Calculated properties

| Compound | Symmetry | System | Theory | Calculated band gap [eV] | measured |
|---|---|---|---|---|---|
| Hf2CSi | Pmn21 | (100) surface, 4.8 Å film | r2SCAN+rVV10+SOC | 0.00 | - |
| Au3Y3Se5S | R3 | - | HSE06 | 0.65 | - |
| TlNaF2 | R-3m | - | LDA | 2.33 | - |
| Sn2GeZnO4 | Pm | two-dimensional crystal, 1-layer | rVV10 | 2.39 | - |
| Bi2Sb4Se6Te3 | - | two-dimensional crystal | PBEsol | 0.71 | - |
| tetragonal NbLaO4 (001) surface | - | film 5.9 angstroms in thickness | PBE0@PBE | 7.07 | NbLaO4 (C2/c): optical gap = 4.35 eV (from a fit that allows for excitons, at an unstated temperature, by diffuse reflectance, on a powder) |
| ordered Sc0.75Al0.25N (010) surface | C2/m | film 4.7 angstroms in thickness | HSEsol | 1.28 | - |
| Al2CS (11-20) surface | P3m1 | film 3.5 angstroms in thickness | PBE | 1.81 | - |